Benchmark for Dy6FeSb2 (P-62m)

Volume
- calculated, r2SCAN+rVV10: 26.52 Å³/atom
- measured: 26.45 Å³/atom (diffraction)